First-principles data

r2SCAN+rVV10 predicts that Ni3 Ru1 Sb3 (C2/m) (treated as non-magnetic) has a cell volume per atom of 16 Å³/atom.

In experiments on Lu2Si2O7 (C2/m), the volume is 12.51 Å³/atom (293 K, diffraction). r2SCAN predicts that β-lutetium pyrosilicate has a cell volume per atom of 13 Å³/atom.